First-principles data

Crystal; Space group; System; Functional; Remark; Result; measured
ordered In0.4Ga0.2Al0.4Sb; I-4m2, no. 119; -; B3LYP; -; calculated band gap 1.09 eV; -
Pb3Sn3S2Te4; P4mm, no. 99; -; DFT-LDA; doubtful: it includes the strain energy of another functional's geometry; energy of formation -0.35 eV per atom; -
La4Pt3Au; Pmm2, no. 25; -; r²SCAN; -; calculated band gap 0.00 eV; -
tetragonal LaVO4; I41/amd; -; r²SCAN; -; volume 15.2 Å³ per atom; LaVO4 (P21/c): volume 13.90 Å³/atom (293 K, diffraction)
Al7As3Sb4; R3, no. 146; lattice parameters set to Ga7As3Sb4 values; GGA-PBEsol; -; hole mass (harmonic mean over directions) 0.211 m_e; -
PbSiGe2; Amm2, no. 38; -; WC; -; volume 26.6 Å³ per atom; -
Ga4NP3; P3m1, no. 156; under 6 GPa; r²SCAN; -; "lattice constant a 3.626 Å; lattice constant c 11.96 Å; density 4.704 g/cm³; mean distance to the nearest neighbour 2.169 Å; shortest distance from Ga to its first shell of neighbours 1.941 Å; longest distance from Ga to its first shell of neighbours 2.317 Å"; -
AgNCO; P21/m, no. 11; -; HSE06+D3; -; volume 16.0 Å³ per atom; volume 14.89 Å³/atom (diffraction)
Mg2Cu3Si-type Mn2Co3Ge; -; -1.5% (11-20) biaxial strain, out-of-plane dimension fixed; GGA-PBEsol; -; calculated band gap 0.00 eV; -
beta-cristobalite SiO2; I-42d; +1.2% biaxial strain in the (100) plane; GLLB-SC; -; hole mass (harmonic mean over directions) 2.723 m_e; -
MoCo2Ti; I4/mmm, no. 139; -; r²SCAN; doubtful: it includes the strain energy of another functional's geometry; energy of formation 0.03 eV per atom; -
Mo2CoGe; F-43m, no. 216; -; TASK; -; net moment 0.43 μB per atom; -
Hf4TiVN4; Cm, no. 8; -; r²SCAN; -; density of states within about 0.2 eV of the Fermi level 0.452 states/eV per atom; -
fluorite-type PtSn2; Fm-3m, no. 225; -; r²SCAN; -; "density of states within about 0.2 eV of the Fermi level 0.317 states/eV per atom; mean Fermi velocity 9.340 10⁵ m/s"; -
Cu2CdSnSe3Te; Amm2, no. 38; -; PET-OMAD-S (machine-learned potential); -; volume 25.3 Å³ per atom; -
K4IrS4; C2/m, no. 12; -; GGA-PBEsol; not the ground state; "density 3.139 g/cm³; mean distance to the nearest neighbour 2.677 Å; lattice constant a 9.939 Å; lattice constant b 7.406 Å; lattice constant c 6.943 Å; β of the conventional cell 99.25 °"; -
strontium peroxide (SrO2); I4/mmm, no. 139; -; HSE; -; calculated smallest direct gap 4.620 eV; -
RuCoSi4; R-3m; -; SCAN; doubtful: it includes the strain energy of another functional's geometry; energy of formation -0.34 eV per atom; -
ordered CuCNTe0.5Se0.5; P3m1, no. 156; -; r²SCAN; -; energy of formation 0.27 eV per atom; -
HfTaSi3C5; Cm, no. 8; lattice parameters set to TaTiSi3C5 values; r²SCAN; -; "mean distance to the nearest neighbour 1.908 Å; mean distance from the Hf site to its 4 nearest neighbours 2.129 Å"; -
Fe4Zr5Si3; C2, no. 5; -; MACE-MPA-0 (machine-learned potential); -; energy of formation -0.10 eV per atom; -
LaLu2O4; Cmcm, no. 63; -; rVV10; doubtful: it includes the strain energy of another functional's geometry; energy of formation -3.46 eV per atom; -
Ge3Si4C3; Cm, no. 8; under 4 GPa; GFN1-xTB (tight binding); -; volume 15.0 Å³ per atom; -
SnSi3O8; Immm; -2.25% uniaxial strain along [100], other dimensions held; rigid-ion Morse (force field); -; "energy relative to the unstrained cell 8.537 meV/atom; uniaxial stress, positive in tension -13.60 GPa"; -
SnMo2Se8; P-3m1, no. 164; -; HSE03+SOC; -; density of states within about 0.4 eV of the Fermi level 0.475 states/eV per atom; -
ordered Mo3Sn0.5Ge0.5; P4/mmm, no. 123; -; HSE; -; energy of formation 0.22 eV per atom; -
La2Pd2O7; Fd-3m, no. 227; -; PET-MAD-S 1.6 (machine-learned potential); without LO-TO splitting; top optical phonon 544 cm⁻¹; -
Hf2Ti2In; Pmmm; +2% biaxial strain in the (001) plane; GGA-PBEsol; doubtful; energy relative to the unstrained cell 6.549 meV/atom; -
HgGaCl4; P-1, no. 2; +2.4% uniaxial deformation along [100], cell otherwise fixed; SCAN+rVV10; -; calculated band gap 3.17 eV; -
Nb4W2Mo3; P-3m1; -; AM05; -; density of states within about 0.2 eV of the Fermi level 0.572 states/eV per atom; -
Sr2Ca4SeTe5; C2/m; -1% uniaxial strain along [010]; HSE12s; -; calculated smallest direct gap 3.040 eV; -
CsHgN3O6; R3, no. 146; -4.5% equibiaxial strain in (0001); HSE; -; "calculated smallest direct gap 3.880 eV; energy relative to the unstrained cell 10.63 meV/atom; mean in-plane stress, positive in tension -2.288 GPa"; -